Compound & Space group & Case & Method & Remark & Result & expt. \\
\hline
Zr$_3$TiZn$_2$N$_2$ & Pm & - & DFT-r2SCAN & - & volume 15.2 Å³/atom & - \\
BeO (beryllium oxide) & P4$_2$/mnm & - & DFT-HSE06 & - & calculated band gap 9.05 eV & BeO (wurtzite, P63mc): band gap = 10.59 eV \\
TeSe2 & R-3m & +2% biaxial strain in the (0001) plane & HSE06+D3(BJ) & - & calculated band gap 0.22 eV & - \\
V$_2$In & I4/mmm & - & DFT-HSE06 & - & bulk modulus 150 GPa & - \\
Mg$_4$SnSe$_2$Te$_3$ & R3m & - & DFT-r2SCAN & - & hole mass (harmonic mean over directions) 0.489 m_e & - \\
TaNb$_3$AsP$_3$ & Cm & - & AM05 & doubtful: it includes the strain energy of another functional's geometry & energy of formation -0.97 eV/atom & - \\
Sc$_2$O$_2$Se & P-3m1 & uniaxial ε_[0001] = -3%, ε$_⊥$ = 0 & DFT-r2SCAN & without LO-TO splitting & top optical phonon 530 cm-1 & - \\
Hf$_2$NbIn & P4/mmm & - & DFT-HSE06 & doubtful: it includes the strain energy of another functional's geometry & energy of formation -0.16 eV/atom & - \\
ScTaO$_4$ (scandium tantalate) & I-4m2 & - & SCAN & - & hole mass (harmonic mean over directions) 1.861 m_e & - \\
LuSc$_3$O$_6$ & R-3 & - & DFT-r2SCAN & - & density 5.234 g/cm³; mean distance to the nearest neighbour 2.073 Å; lattice constant a 5.491 Å; lattice constant c 14.79 Å; mean distance from the Lu site to its 6 nearest neighbours 2.217 Å & - \\
CuAu-ordered copper aluminum diselenide & P-4m2 & uniaxially strained by -1.6% along [110] & PET-MAD-S 1.6+D3(BJ) (machine-learned potential) & without LO-TO splitting & top optical phonon 390 cm-1 & - \\
MgCd$_3$S$_2$Te$_2$ & Cm & - & DFT-PBEsol & - & shear modulus (Hill average) 15.29 GPa; Young's modulus (Hill average) 41.47 GPa; Poisson's ratio (Hill average) 0.356; longitudinal speed of sound in a polycrystal 3.716 km/s; transverse speed of sound in a polycrystal 1.756 km/s & - \\
MgCdHg$_3$Se$_5$ & R3m & - & WC & doubtful: it includes the strain energy of another functional's geometry & energy of formation -0.49 eV/atom & - \\
Ti$_6$InSn & Pm-3 & - & N12 & - & volume 17.4 Å³/atom & - \\
KNa$_2$ZnH$_5$ & Immm & biaxially strained by -0.5% in the (001) plane & DFT-r2SCAN & - & lattice constant a 3.632 Å; lattice constant b 5.751 Å; lattice constant c 11.01 Å; density 2.246 g/cm³; mean distance to the nearest neighbour 2.070 Å; shortest distance from K to its first shell of neighbours 2.771 Å & - \\
SrCaAuZn & Amm2 & - & DFT-r2SCAN & - & energy of formation -0.53 eV/atom & - \\
Ca$_2$Nb$_2$O$_7$ (calcium pyroniobate) & Cmc2$_1$ & - & DFT-PBEsol & - & volume 12.9 Å³/atom & Ca2Nb2O7 (Pna21): volume = 12.72 Å³/atom (diffraction) \\
ScAlN$_2$ & R-3m & - & vdW-DF-cx & - & volume 9.9 Å³/atom & - \\
HgPbSnSe$_3$ & P3m1 & - & DFT-r2SCAN & - & volume 26.7 Å³/atom & - \\
ScZrP$_2$ & I4$_1$/amd & - & DFT (LDA) & - & density of states within about 0.2 eV of the Fermi level 0.356 states/eV per atom & - \\
BaGaAlSe$_4$ & P4/nbm & biaxially strained by +1.5% in the (001) plane & DFT-HSE06 & - & calculated smallest direct gap 3.186 eV; energy relative to the unstrained cell 2.208 meV/atom; mean in-plane stress, positive in tension 0.781 GPa & - \\
In4PSb3 & R3m & - & DFT-r2SCAN & - & volume 32.8 Å³/atom & - \\
Sr$_2$SiO$_4$ (strontium orthosilicate) & I4/mmm & - & rigid-ion Morse (force field) & - & bulk modulus 132 GPa & - \\
PdAu$_7$ & Fm-3m & - & DFT-r2SCAN & - & electron-phonon coupling constant λ 0.150; electrons' mean free path at 300 K 35.43 nm & - \\
Ir$_2$PtCuAl$_4$ & C222 & - & DFT-r2SCAN & - & energy of formation -0.85 eV/atom & - \\
BAlN$_2$ & R3m & - & mBJ & - & hole mass (harmonic mean over directions) 0.881 m_e & - \\
Pt$_8$Pd$_2$ZnHg & I4/mmm & - & DFT (LDA) & - & density of states within about 0.4 eV of the Fermi level 1.176 states/eV per atom & - \\
HfTiO & P3m1 & at the lattice parameters of HfZrO & DFT (LDA) & - & density of states within about 0.2 eV of the Fermi level 0.393 states/eV per atom; mean Fermi velocity 3.809 10⁵ m/s & - \\
L12 Pt$_3$In & Pm-3m & uniaxially strained by +2.25% along [111] & SCAN+rVV10 & - & density of states within about 0.2 eV of the Fermi level 0.658 states/eV per atom; mean Fermi velocity 4.162 10⁵ m/s; energy relative to the unstrained cell 5.649 meV/atom; uniaxial stress, positive in tension 5.310 GPa & - \\
Cu$_2$HgGeS$_2$Te$_2$ & C2 & - & DFT-r2SCAN & - & shortest distance from Te to its first shell of neighbours 2.596 Å; longest distance from Te to its first shell of neighbours 2.799 Å & - \\
Y$_2$LuAlO$_6$ & R-3 & +2% biaxial strain parallel to (10-10), zero out-of-plane strain & r2SCAN0+SOC & - & calculated band gap 6.89 eV & - \\
NaPbSb & P6$_3$mc & - & DFT-r2SCAN & - & lowest optical phonon at the zone centre (negative if imaginary) 31.02 cm⁻¹ & - \\